Simulation summary

Formula, Space group, Case, Method, Total magnetic moment per atom [μB per atom], experimental value
Fe-Co-Ni compound Fe₂Co₅Ni, I4/mmm, -3% uniaxial strain parallel to [001], BEEF-vdW, 1.76, -
Mn₂CoGe (manganese cobalt germanide), P4/mmm, -, rVV10, 1.30, "Mn2CoGe (F-43m): saturation moment per atom 0.7475 μB (polycrystal, 5 K, SQUID)"
In-Fe-Ir compound InFeIr₂, Fm3̄m, -, PBEsol, 1.07, -
U-Au compound UAu₂, Cmmm, -, rev-vdW-DF2, 0.00, -